Calculated properties

* Li3Sn (space group Fm-3m, cubic): HSE computed band gap 0.00 eV
* Hf3Zr2TiAu6 (space group Cmm2, orthorhombic): r²SCAN+D3(BJ) computed band gap 0.00 eV
* Lu3Pb7 (space group Cmmm): GGA-PBEsol (remark: without LO-TO splitting) top optical phonon 113 cm-1
* In2AlGaSe6 (space group P1, triclinic), +2.25% uniaxial strain along [001]: GGA-PBEsol hole mass (harmonic mean over directions) 0.318 m_e, energy relative to the unstrained cell 2.061 meV/atom, uniaxial stress, positive in tension 1.138 GPa
* C2N2S2Se (space group Pnma): N12 computed band gap 2.10 eV
* Ba2CaSeO6 (space group Fm-3m, cubic): PBEsol+D3(BJ) volume 13.3 Å³/atom
* Mn3Pd4 (space group C2/m): PBEsol+SOC (remark: not the ground state) density of states within about 0.2 eV of the Fermi level 0.541 states/eV per atom, largest spin moment on one atom 3.854 μB, largest orbital moment on one atom, in size 0.028 μB
* Mn3FePd4 (space group P4/mmm, tetragonal): HSE (remark: not the ground state) density of states within about 0.2 eV of the Fermi level 0.264 states/eV per atom, spin polarisation near the Fermi level -28.94 %, largest spin moment on one atom 4.356 μB
* KCrS2O8 (space group P-3, trigonal): OFR2 computed band gap 2.56 eV
* WSSe (space group P3m1), +0.75% biaxial strain in the (0001) plane: GFN1-xTB (tight binding) (remark: doubtful: it relaxed to a cell whose proportions differ from the given one's by over 8%) mean electron mass 0.56 m_e
* BaAl2V2O8 (space group P-3, trigonal): r²SCAN volume 16.1 Å³/atom
* MgHf2B6 (space group P6/mmm, hexagonal): PET-MAD-S 1.6 (machine-learned potential) elastic constant C44 156.4 GPa, Poisson's ratio (Hill average) 0.148, longitudinal speed of sound in a polycrystal 6.670 km/s, transverse speed of sound in a polycrystal 4.287 km/s, elastic Debye temperature 656.5 K
* Nb7Ni6 mu phase, +2% uniaxial strain along [1-100]: PET-OMAD-S (machine-learned potential) volume 14.2 Å³/atom
* lakargiite (CaZrO3): SevenNet-l3i5+D3(BJ) (machine-learned potential) volume 13.1 Å³/atom; vs observed: volume 12.87 Å³/atom (diffraction)
* Pb4MgS3Se2 (space group I4mm, tetragonal): r²SCAN hole mass (harmonic mean over directions) 0.292 m_e
* Ag5Au3 (space group P2/m, monoclinic): AM05 density of states within about 0.2 eV of the Fermi level 0.261 states/eV per atom